Task: estimate the r2SCAN result for Sn4Ge4SeS7 (P2_1, no. 4).
Answer: smallest separation ΔE_min to the next band for near-edge hole states 0.11 eV, m_h* along the lightest direction 0.26 mₑ, effective hole mass m_h* along the direction of largest mass 3.64 mₑ, vertical energy spacing from the valence band edge to the next band below 0.47 eV and mean intralayer effective mass of holes with the r²SCAN functional 0.28 mₑ

Q: What does HSE06, with r²SCAN's spin-orbit correction give for Sr2Ca4SnGeS8 (Cm) (wavelength: 580, thickness: 500, diameter: 5, bias: 0, gap: HSE06, bands: semilocal)?
A: The calculated band gap energy E_g of the photodiode material is 1.46 eV.

When LiAlO2 (P41212) is measured, the thermal conductivity is 13.5 W/(m K) (300 K, experimental value quoted from Ortiz et al.).
Q: What does r2SCAN give for layered α-lithium aluminate (temperature: 300)?
A: The maximum directional lattice thermal conductivity at 300 K from the Boltzmann transport equation with r2SCAN is 30.60 W/(m K), the isotopically pure average lattice thermal conductivity at 300 K (r2SCAN, BTE) is 24.95 W/(m K), the τ_4ph⁻¹/τ_tot⁻¹ for heat-carrying modes (r2SCAN-BTE, T = 300 K) is 15.0 %, the mean free path above which phonons carry half of the heat at 300 K (Boltzmann transport, r²SCAN) is 16.5 nm, the κ_L along a at 300 K (BTE, r2SCAN) is 30.60 W/(m K) and the BTE-calculated b-direction phonon thermal conductivity κ_ph at 300 K in r2SCAN is 30.60 W/(m K).

Q: What does r²SCAN+rVV10 give for CsGeSe2 (C2/m, no. 12)?
A: The mass density is 4.29 g/cc, the formation energy with respect to competing phases is 45 meV/atom and the atomization energy per atom is 3.40 eV/atom.

Q: What does r2SCAN give for Hf2CCl2 (P-3m1, no. 164)?
A: The shear modulus G is 24 GPa and the modulus of elasticity is 61 GPa.

Q: What does r2SCAN give for a (111)-oriented RaHg surface (Cmcm, no. 63)?
A: The work function Φ is 2.44 eV.

Q: What does r²SCAN+D4 give for BiAsO3 (Pnn2, no. 34)?
A: The atomic volume is 15.6 A^3/atom.

Q: What does r2SCAN give for V2ReMn (Fm-3m, no. 225)?
A: The mass density is 10.56 g/cc, the formation energy with respect to competing phases is 21 meV/atom, the atomization energy per atom is 5.34 eV/atom and the D(E_F) is 0.53 per eV per atom.

Task: estimate the r2SCAN result for Cu2SiO3 (Pmmn, no. 59).
Answer: mass density 5.37 g/cc, formation energy with respect to competing phases 265 meV/atom, atomization energy per atom 5.00 eV/atom and D(E_F) 0.12 per eV per atom

Q: What does linear response in r²SCAN give for LiBe (Fd-3m, no. 227) (spin-orbit: if heavy)?
A: The λ_ep is 0.54.

Task: estimate the r2SCAN result for ScHfAs2 (P4/mmm, no. 123).
Answer: E_f -1.37 eV/atom

Task: estimate the PBEsol result for Li2Ti5N6 (R-3m, no. 166).
Answer: incompressibility 188 GPa

Q: What does r²SCAN+rVV10 give for Bi4CuRh4SnIr3Te3Se8 (R3, no. 146)?
A: The calculated E_gap is 0.14 eV.

Q: What does Boltzmann transport in two models of scattering (r²SCAN's bands fitted to HSE06's, with spin-orbit coupling) give for OsGa2 (I4/mmm, no. 139)?
A: The two-signed S(600 K) is -187 μV/K.

Q: What does r2SCAN give for La8BiP6S (Fm-3m, no. 225)?
A: The net magnetization is 0.00 μB/atom.

Q: What does r²SCAN+rVV10 give for BeSnSb2 (P-4m2, no. 115)?
A: The mass density is 5.50 g/cc, the formation energy with respect to competing phases is 13 meV/atom, the atomization energy per atom is 3.25 eV/atom and the D(E_F) is 0.03 per eV per atom.